Li₃AlH₆ (R3̄)
functional: DFT (r2SCAN)
enthalpy of formation: -0.3 eV per atom
experimental value: formation enthalpy = -298.5 kJ/mol (least negative of the experimental literature values in a review)